Simulation summary

r2SCAN run on KMnIrO6 (P312) finished: magnitude of m_s(Mn) with SOC = 2.30 μ_B, magnitude of m_s(Ir) with SOC = 0.59 μ_B
r²SCAN+rVV10 run on BiClSe (Pnma, no. 62) finished: average Bader volume per Bi atom = 23.4 Å^3, average Bader volume per Se atom = 29.8 Å^3, average Bader volume per Cl atom = 26.5 Å^3
r2SCAN run on Au4Ba2GeSi3 (P-4m2, no. 115) finished: volume per atom = 21.7 A^3/atom
r²SCAN+U+rVV10 run on In2TiCl5 (Cm) finished: formation enthalpy = -1.36 eV per atom
r2SCAN run on O12Pu3Tl2Zn (C2/m, no. 12) finished: hole eff. mass (b direction) = 2.4 m₀
r²SCAN+rVV10 run on H12N8NiO6 (P-3c1, no. 165) finished: volume per atom = 7.7 A^3/atom [measured: volume 7.96 Å³/atom (150 K, diffraction)]
r2SCAN run on Ca2Hf7O16 (R-3) finished: G = 98.8 GPa, modulus of elasticity in tension = 254 GPa, ν = 0.28, crystallographic density D_x = 8.64 g cm⁻³, bulk modulus of elasticity = 195 GPa, elastic anisotropy (universal index) = 0.22 [measured: density 8.346 g/cm³ (powder)]
r2SCAN run on C3S3Ta2V4 (C2/c, no. 15) finished: density of states at the Fermi level with spin-orbit coupling = 0.52 per eV per atom, binding energy per atom relative to free atoms (SOC included) = 6.29 eV per atom